DFT results

Calculations on CaF2-type NiSi2 (+1.5% biaxial strain parallel to (001)) with PBE (remark: without LO-TO splitting) yield a highest optical phonon frequency at Γ of 333 cm⁻¹.
With r2SCAN, we obtain for rock-salt TaC (remark: without LO-TO splitting) a highest optical phonon frequency at Γ of 525 cm⁻¹.
Calculations on wurtzite CdSe (space group P63mc) (+1.5% biaxial strain in the (0001) plane, other dimensions held) with PBE (remark: without LO-TO splitting) yield a highest optical phonon frequency at Γ of 166 cm⁻¹.
With rigid-ion Morse (force field), we obtain for SnSiO4 (space group P6_3mc) (remark: without LO-TO splitting) a highest optical phonon frequency at Γ of 1031 cm⁻¹.
Calculations on ScAlP2 (space group P4/mmm) with SevenNet-l3i5 (machine-learned potential) (remark: without LO-TO splitting) yield a highest optical phonon frequency at Γ of 319 cm⁻¹.
Calculations on In2PAs (space group R3m) with PBE (remark: without LO-TO splitting) yield a highest optical phonon frequency at Γ of 288 cm⁻¹.
With LDA, we obtain for ScAl3C3 (space group P6_3/mmc) (uniaxially strained by +1% along [0001]) (remark: without LO-TO splitting) a highest optical phonon frequency at Γ of 804 cm⁻¹.
Calculations on LiRh2As (space group Fm-3m) with PBEsol (remark: without LO-TO splitting) yield a highest optical phonon frequency at Γ of 441 cm⁻¹.
With PBEsol, we obtain for Na4Mg2SeS3 (space group Fmm2) (uniaxially strained by +4.5% along [010]) (remark: without LO-TO splitting) a highest optical phonon frequency at Γ of 323 cm⁻¹.
Calculations on CuIr (space group P-6m2) with PBE (remark: without LO-TO splitting) yield a highest optical phonon frequency at Γ of 251 cm⁻¹.
With PET-OMAD-S (machine-learned potential), we obtain for Cd3SeTe2 (space group P3m1) (remark: without LO-TO splitting) a highest optical phonon frequency at Γ of 178 cm⁻¹.
Calculations on Li2MgTa2O7 (space group I4/mmm) with MACE-MPA-0+D3(BJ) (machine-learned potential) (remark: without LO-TO splitting) yield a highest optical phonon frequency at Γ of 858 cm⁻¹.
With PET-MAD-S 1.6 (machine-learned potential), we obtain for In4Al2P5Sb (space group Cm) (remark: without LO-TO splitting) a highest optical phonon frequency at Γ of 381 cm⁻¹.
With PET-MAD-S 1.6 (machine-learned potential), we obtain for Mg3PAs (space group Cmme) (remark: without LO-TO splitting) a highest optical phonon frequency at Γ of 380 cm⁻¹.
With PBE, we obtain for HgSe (space group P3_221) (remark: without LO-TO splitting) a highest optical phonon frequency at Γ of 220 cm⁻¹. Measurements on HgSe (F-43m) find a highest zone-centre phonon of 133 cm⁻¹ (90 K, Raman scattering).
Calculations on Na2CoMnO4 (space group I-4m2) with PET-OMat-S (machine-learned potential) (remark: without LO-TO splitting) yield a highest optical phonon frequency at Γ of 565 cm⁻¹.